First-principles data

GGA-PBEsol predicts that pyrochlore gadolinium stannate (remark: without LO-TO splitting) has a highest phonon wavenumber at q = 0 (without LO–TO splitting) of 707 cm^-1. Experimentally, it has a highest zone-centre phonon of 741 cm⁻¹ (Raman). PBEsol+U predicts that 4H-SrMnO3 [P63/mmc] (remark: has imaginary modes; without LO-TO splitting) has a highest phonon wavenumber at q = 0 (without LO–TO splitting) of 821 cm^-1. In experiments on SrMnO3 (Pm-3m), the highest zone-centre phonon is 508 cm⁻¹ (polycrystal, 95.8% dense, 80 K, Raman). r²SCAN gives Sc2O2S [P-3m1] (remark: without LO-TO splitting) a highest phonon wavenumber at q = 0 (without LO–TO splitting) of 521 cm^-1. r2SCAN+rVV10 gives Sr3GeSe4 [Pmn21] (remark: without LO-TO splitting) a highest phonon wavenumber at q = 0 (without LO–TO splitting) of 191 cm^-1. r²SCAN predicts that matlockite-type calcium chloride fluoride (remark: without LO-TO splitting) has a highest phonon wavenumber at q = 0 (without LO–TO splitting) of 349 cm^-1. r2SCAN+rVV10 predicts that C16H10ClN3O2Zn [P21/m] (remark: without LO-TO splitting) has a highest phonon wavenumber at q = 0 (without LO–TO splitting) of 3240 cm^-1. r2SCAN+rVV10 gives BiSb3S6 [P21/m] (remark: without LO-TO splitting) a highest phonon wavenumber at q = 0 (without LO–TO splitting) of 348 cm^-1. r²SCAN predicts that NiAlS2 [I212121] (remark: without LO-TO splitting) has a highest phonon wavenumber at q = 0 (without LO–TO splitting) of 450 cm^-1. r²SCAN predicts that SrAgScF6 [P-31c] (remark: has imaginary modes; without LO-TO splitting) has a highest phonon wavenumber at q = 0 (without LO–TO splitting) of 530 cm^-1. r2SCAN+U+rVV10 gives WOCl3 [P42/mnm] (remark: has imaginary modes; without LO-TO splitting) a highest phonon wavenumber at q = 0 (without LO–TO splitting) of 471 cm^-1. r²SCAN gives Pb2TmSbO6 [R-3] (remark: has imaginary modes; without LO-TO splitting) a highest phonon wavenumber at q = 0 (without LO–TO splitting) of 752 cm^-1. r²SCAN gives SrZn2Ti2O7 [Imm2] (remark: without LO-TO splitting) a highest phonon wavenumber at q = 0 (without LO–TO splitting) of 747 cm^-1. r²SCAN predicts that Ca4MgS5 [Immm] (remark: without LO-TO splitting) has a highest phonon wavenumber at q = 0 (without LO–TO splitting) of 328 cm^-1. r2SCAN+rVV10 predicts that Rb2Se3 [Cmc21] (remark: without LO-TO splitting) has a highest phonon wavenumber at q = 0 (without LO–TO splitting) of 251 cm^-1. r²SCAN gives SrLaCuAlO5 [Pbcm] (remark: has imaginary modes; without LO-TO splitting) a highest phonon wavenumber at q = 0 (without LO–TO splitting) of 920 cm^-1. r2SCAN+rVV10 gives Mg2ZnTe3 [Cc] (remark: without LO-TO splitting) a highest phonon wavenumber at q = 0 (without LO–TO splitting) of 270 cm^-1.